DFT results

Calculations on Ni$_{4}$TiSnO$_{8}$ (F$\bar{4}$3m) with MACE-MPA-0 (machine-learned potential) (remark: not the ground state; without LO-TO splitting) yield a highest-frequency Γ mode without LO–TO splitting of 648 cm-1. Calculations on Li7TaO6 (R3) (+1.5% biaxial strain in the (0001) plane) with HSE06@PBE yield a computed band-gap energy of 6.3 eV. Calculations on Ru5Co (P-3m1) with WC yield a cell volume per atom of 13 Å3/atom. Experiment gives TaRu (L1_0, P4/mmm) a density of 14.83 g/cm³. With PBEsol, we obtain for TaRu (R$\bar{3}$m) a lattice constant a of 2.914 Å, a cell parameter along the c axis of 12.84 Å, a crystal density of 14.88 g/cm³ and a nearest-neighbor distance averaged over all atoms of 2.722 Å. Calculations on MgIn$_{3}$ (Pm$\bar{3}$m) with vdW-DF-cx yield a lowest zone-centre optic mode frequency (negative when imaginary) of 59.25 cm-1. With HSE06@PBE, we obtain for GeSiO$_{4}$ (P$\bar{4}$2$_{1}$m) a computed minimum direct band gap of 4.555 eV. As measured, unstrained Mn3AgN (Pm-3m) has a volume of 12.99 Å³/atom (diffraction). With PBE, we obtain for Mn3AgN (P-4m2) (under biaxial strain of -1.5% in the (001) plane) a cell volume per atom of 12 Å3/atom. Calculations on MgHgIn$_{4}$S$_{8}$ (F$\bar{4}$3m) (+4.5% isotropic strain within the (110) plane) with r²SCAN yield a hole conductivity effective mass (directional harmonic mean) of 0.926 m₀, an energy difference ΔE with respect to the unstrained lattice of 34.77 meV per atom and an average in-plane stress (σ$_{xx}$ + σ$_{yy}$)/2 (tensile > 0) of 5.176 GPa. Calculations on HfNi3 (R-3m) with WC yield an average DOS within approximately ±0.4 eV of the Fermi level of 0.270 states/eV per atom. Calculations on PtTi (P4/mmm) with r²SCAN yield an average DOS within approximately ±0.4 eV of the Fermi level of 1.080 states/eV per atom. Calculations on Ga$_{2}$Al$_{3}$N$_{4}$As (R3m) with PET-OMAD-S (machine-learned potential) yield a ΔH$_{f}$ of -0.7 eV atom⁻¹. With PBE+D3(BJ), we obtain for Ta$_{3}$NbS$_{8}$ (Pmm2) a ΔH$_{f}$ of -1.2 eV atom⁻¹. As measured, MgTe (P63mc) has a volume of 33.00 Å³/atom (diffraction). Calculations on wurtzite MgTe (P6$_{3}$mc) with MACE-MPA-0 (machine-learned potential) yield a cell volume per atom of 34 Å3/atom. In the lab, MgS (Fm-3m) shows a volume of 17.61 Å³/atom (diffraction). Calculations on rock-salt MgS (Fm-3m) with SevenNet-l3i5 (machine-learned potential) yield a cell volume per atom of 18 Å3/atom. With r²SCAN, we obtain for YNi2Ge2 (I4/mmm) an average DOS within approximately ±0.2 eV of the Fermi level of 0.614 states/eV per atom. With PBE, we obtain for Sc$_{2}$SnSiO$_{7}$ (Cm) a mean Sn-site bond distance (CN = 4) of 1.979 Å.